Q: What does EAM (force field) give for Pt4AuCu5 (space group P4/mmm)?
A: The c44 is 75.19 GPa, the νH is 0.372, the longitudinal wave velocity of the polycrystalline aggregate is 3.853 km/s, the isotropic aggregate VS is 1.739 km/s and the Debye temperature from elastic wave velocities is 247.6 K.

Task: estimate the DFT (PBEsol) result for rubidium thallium mercury antimonide (RbTlHg2Sb2) (space group P-3m1, No. 164) (with the lattice vectors of CsTlHg2Sb2).
Answer: c44 9.50 GPa, νH 0.295, longitudinal wave velocity of the polycrystalline aggregate 2.232 km/s, isotropic aggregate VS 1.204 km/s and Debye temperature from elastic wave velocities 123.1 K

Task: estimate the PET-OMat-S+D3(BJ) (machine-learned potential) result for HfSnS2Se2 (space group P-3m1, No. 164).
Answer: c44 6.59 GPa and νH 0.262

Q: What does AM05 give for lithium copper zirconium telluride (LiCu3ZrTe4) (space group P-43m, No. 215)?
A: The c44 is 11.79 GPa, the νH is 0.347, the longitudinal wave velocity of the polycrystalline aggregate is 3.175 km/s, the isotropic aggregate VS is 1.537 km/s and the Debye temperature from elastic wave velocities is 173.2 K.

Task: estimate the MACE-MPA-0 (machine-learned potential) result for lithium lanthanum niobium oxide (LiLa2NbO6) (space group R3, No. 146).
Answer: c44 38.58 GPa, νH 0.215, longitudinal wave velocity of the polycrystalline aggregate 4.370 km/s, isotropic aggregate VS 2.631 km/s and Debye temperature from elastic wave velocities 365.9 K

Q: What does DFT (PBEsol) give for lithium bismuth oxide (LiBiO2) (space group P63/mmc, No. 194)?
A: The c44 is -2.44 GPa and the median energy of optical transitions is 5.060 eV.

Q: What does vdW-DF-cx give for the Li-Pt-In compound Li2PtIn (space group F-43m, No. 216)?
A: The c44 is 49.15 GPa and the νH is 0.356.

Task: estimate the EAM (force field) result for the Fe-Co-Pd compound Fe2CoPd (space group I4/mmm, No. 139).
Answer: c44 79.99 GPa, νH 0.365, longitudinal wave velocity of the polycrystalline aggregate 4.894 km/s, isotropic aggregate VS 2.253 km/s and Debye temperature from elastic wave velocities 325.7 K

Q: What does PET-OMat-S (machine-learned potential) give for Nb2MnAu9 (space group P4/mmm)?
A: The c44 is 23.75 GPa, the νH is 0.436, the longitudinal wave velocity of the polycrystalline aggregate is 3.200 km/s, the isotropic aggregate VS is 1.079 km/s and the Debye temperature from elastic wave velocities is 139.5 K.

Q: What does PET-OMat-S (machine-learned potential) give for Co3Ga2In2 (space group R-3m)?
A: The c44 is 33.66 GPa, the νH is 0.337, the longitudinal wave velocity of the polycrystalline aggregate is 4.514 km/s, the isotropic aggregate VS is 2.240 km/s and the Debye temperature from elastic wave velocities is 301.3 K.

Q: What does PET-MAD-S 1.6 (machine-learned potential) give for the Ca-Li-Ga compound CaLiGa3 (space group I-4m2, No. 119) (with the lattice vectors of CaZnGa3)?
A: The c44 is 40.64 GPa, the νH is 0.213, the longitudinal wave velocity of the polycrystalline aggregate is 4.789 km/s, the isotropic aggregate VS is 2.892 km/s and the Debye temperature from elastic wave velocities is 355.9 K.

Task: estimate the EAM (force field) result for the Ta-W compound Ta2W5 (space group R-3m, No. 166).
Answer: c44 120.4 GPa, νH 0.297, longitudinal wave velocity of the polycrystalline aggregate 4.858 km/s, isotropic aggregate VS 2.610 km/s and Debye temperature from elastic wave velocities 341.7 K

Q: What does MACE-MPA-0+D3(BJ) (machine-learned potential) give for KTlC2O6 (space group R-3)?
A: The c44 is 18.26 GPa, the νH is 0.323, the longitudinal wave velocity of the polycrystalline aggregate is 4.108 km/s, the isotropic aggregate VS is 2.101 km/s and the Debye temperature from elastic wave velocities is 289.9 K.

In experiments on Sn0.8Ge0.2Te (alloy, NaCl type, Fm-3m), the Debye temperature is 130 K (powder, effective value for Sn atoms, cubic phase, p-type, Mössbauer recoilless fraction).
Task: estimate the PET-OMAD-S (machine-learned potential) result for ordered Sn0.8Ge0.2Te (space group I4/mmm, No. 139).
Answer: c44 9.26 GPa, νH 0.268, longitudinal wave velocity of the polycrystalline aggregate 3.264 km/s, isotropic aggregate VS 1.837 km/s and Debye temperature from elastic wave velocities 196.0 K

Q: What does DFT (PBEsol) give for the Cu-Hf compound CuHf (space group Pm-3m, No. 221)?
A: The c44 is 49.52 GPa, the maximum local spin moment is 0.002 Bohr magnetons, the νH is 0.403, the longitudinal wave velocity of the polycrystalline aggregate is 3.833 km/s, the isotropic aggregate VS is 1.542 km/s and the Debye temperature from elastic wave velocities is 205.3 K.

Task: estimate the MACE-MPA-0 (machine-learned potential) result for Ba5As2OSe (space group P4/mmm, No. 123).
Answer: c44 15.96 GPa, νH 0.268, longitudinal wave velocity of the polycrystalline aggregate 3.631 km/s, isotropic aggregate VS 2.044 km/s and Debye temperature from elastic wave velocities 206.4 K

Q: What does PET-MAD-S 1.6 (machine-learned potential) give for ScTiRuIn (space group P4mm)?
A: The c44 is 53.30 GPa, the νH is 0.269, the longitudinal wave velocity of the polycrystalline aggregate is 4.690 km/s, the isotropic aggregate VS is 2.636 km/s and the Debye temperature from elastic wave velocities is 330.8 K.

Q: What does MACE-MPA-0 (machine-learned potential) give for Lu5SbBi4 (space group I4/m, No. 87)?
A: The c44 is 20.10 GPa, the νH is 0.272, the longitudinal wave velocity of the polycrystalline aggregate is 3.067 km/s, the isotropic aggregate VS is 1.717 km/s and the Debye temperature from elastic wave velocities is 184.1 K.

Measurements on CrSi2 (P6222) find a Poisson's ratio of 0.16 (single crystal) and a Debye temperature of 793 K (single crystal, from elastic constants, from the single-crystal elastic constants of Nakamura).
Task: estimate the MACE-MPA-0 (machine-learned potential) result for chromium disilicide (space group P4/mmm, No. 123) (remark: not the ground state).
Answer: c44 76.92 GPa, νH 0.332, longitudinal wave velocity of the polycrystalline aggregate 6.491 km/s, isotropic aggregate VS 3.255 km/s and Debye temperature from elastic wave velocities 454.8 K

Task: estimate the SevenNet-0 (machine-learned potential) result for the Ce-Pt-Al compound CePt2Al2 (space group P4/nmm, No. 129).
Answer: c44 17.60 GPa, νH 0.439, longitudinal wave velocity of the polycrystalline aggregate 3.646 km/s, isotropic aggregate VS 1.203 km/s and Debye temperature from elastic wave velocities 152.7 K

Task: estimate the PET-OMat-S (machine-learned potential) result for silver cadmium germanide (Ag6CdGe) (space group P4/mmm, No. 123).
Answer: c44 27.90 GPa and νH 0.413

Task: estimate the PET-OMat-S (machine-learned potential) result for praseodymium nickel silicide (PrNiSi) (space group P4/nmm, No. 129).
Answer: c44 31.33 GPa, νH 0.285, longitudinal wave velocity of the polycrystalline aggregate 4.134 km/s, isotropic aggregate VS 2.267 km/s and Debye temperature from elastic wave velocities 279.9 K

Task: estimate the PET-OMat-S (machine-learned potential) result for MgZn7S4Se4 (space group P3m1).
Answer: c44 22.37 GPa, νH 0.304, longitudinal wave velocity of the polycrystalline aggregate 4.722 km/s, isotropic aggregate VS 2.503 km/s and Debye temperature from elastic wave velocities 296.0 K

Task: estimate the hybrid DFT (HSE06) result for Mo2Ag2CoAl3 (space group P4mm) (remark: doubtful).
Answer: c44 59.02 GPa and νH 0.297